DFT results

- SrEuAu<sub>2</sub>P<sub>2</sub> (No. 44): HSE06 net magnetic moment μ 1.17 μB/atom
- TiCuAl (No. 74): PBEsol net magnetic moment μ 0.29 μB/atom
- Mn4Fe2GeSi (P-4m2), at 8 GPa: PBEsol (remark: doubtful) net magnetic moment μ 0.51 μB/atom
- TiFe<sub>2</sub>Co<sub>2</sub>Au (No. 44), -1% biaxial strain in the (001) plane: LDA (remark: doubtful) net magnetic moment μ 1.02 μB/atom
- BaMnWO<sub>6</sub> (No. 149), -1% uniaxial strain along [11-20]: WC net magnetic moment μ 0.33 μB/atom
- Fe<sub>6</sub>InSi (No. 123): SOGGA11 net magnetic moment μ 1.53 μB/atom
- BaMoAsO<sub>6</sub> (No. 149): HSE06 net magnetic moment μ 0.11 μB/atom
- VSn2Se4Te2 (C2/m): rVV10 (remark: not the ground state) net magnetic moment μ 0.14 μB/atom
- MnAlPb (No. 107): LDA (VWN) net magnetic moment μ 0.98 μB/atom
- SrMn<sub>2</sub>F<sub>6</sub> (No. 162): PBEsol net magnetic moment μ 1.11 μB/atom
- TiAgNiAl (No. 216), on the lattice of TiRhNiAl: BEEF-vdW net magnetic moment μ 0.00 μB/atom
- VMo<sub>3</sub>Ru<sub>4</sub> (No. 187): PBEsol net magnetic moment μ 0.09 μB/atom
- LiFeBr<sub>4</sub> (No. 82): PBEsol net magnetic moment μ 0.83 μB/atom
- BaMnSO (No. 11), on the lattice of BaCoSO: vdW-DF-C09 net magnetic moment μ 0.00 μB/atom
- B19 TiAu martensite, -1% biaxial strain in the (100) plane: PBEsol net magnetic moment μ 0.22 μB/atom
- Ag<sub>2</sub>CdVTe<sub>4</sub> (No. 121), -1.5% uniaxial strain along [001]: PBEsol+SOC net magnetic moment μ 0.13 μB/atom
- VPd<sub>6</sub>In (No. 123): SCAN net magnetic moment μ 0.15 μB/atom
- Au<sub>2</sub>CrO<sub>2</sub> (No. 164), +1% biaxial strain in the (0001) plane, other dimensions held: MS-PBEl (remark: doubtful: the k-mesh, or the interpolation on it, may be too coarse) net magnetic moment μ 0.54 μB/atom
- LiFeF4 (Cmmm), +0.8% uniaxial strain along [100]: PBEsol net magnetic moment μ 0.00 μB/atom
- CrIr<sub>3</sub> (No. 221), +3% uniaxial strain along [111], other dimensions held: PBEsol net magnetic moment μ 0.30 μB/atom
- L12 VPd<sub>3</sub>, +1.6% biaxial strain in the (111) plane: r²SCAN (remark: not the ground state) net magnetic moment μ 0.38 μB/atom
- TaRu<sub>2</sub>Cu (No. 119), on the lattice of TaRu2Pt: PBEsol+SOC net magnetic moment μ 0.08 μB/atom
- YCo<sub>4</sub>Ga (No. 216): r²SCAN net magnetic moment μ 1.09 μB/atom; vs measured: YCo4Ga (alloy, P6/mmm): saturation moment per atom 0.7167 μB (4 K, magnetisation to 9 T)
- CrRh<sub>4</sub> (No. 87): LDA net magnetic moment μ 0.19 μB/atom
- MgMn<sub>3</sub>STe<sub>3</sub> (No. 5): HISS (remark: doubtful) net magnetic moment μ 0.00 μB/atom
- La<sub>2</sub>Mn<sub>2</sub>O<sub>3</sub>Te<sub>2</sub> (No. 139), on the lattice of La2Mn2O3Se2: LAK net magnetic moment μ 0.00 μB/atom
- ErScO<sub>2</sub> (No. 166): WC net magnetic moment μ 0.67 μB/atom
- V2MoFe (Fm-3m), on the lattice of V2CrFe: r²SCAN net magnetic moment μ 0.00 μB/atom
- CoF<sub>3</sub> (No. 167): PBEsol+SOC net magnetic moment μ 0.71 μB/atom
- FeVO<sub>4</sub> (No. 22): rev-vdW-DF2 net magnetic moment μ 0.00 μB/atom
- VAu<sub>4</sub> (No. 12): r²SCAN net magnetic moment μ 0.00 μB/atom; vs measured: VAu4 (Ni4Mo type, I4/m): saturation moment per atom 0.184 μB
- ScCo2Sn (Fm-3m), -1.5% biaxial strain in the (001) plane: LDA net magnetic moment μ 0.25 μB/atom; vs measured: unstrained ScCo2Sn (Fm-3m): saturation moment per atom 0.255 μB (at 4.2 or 5 K)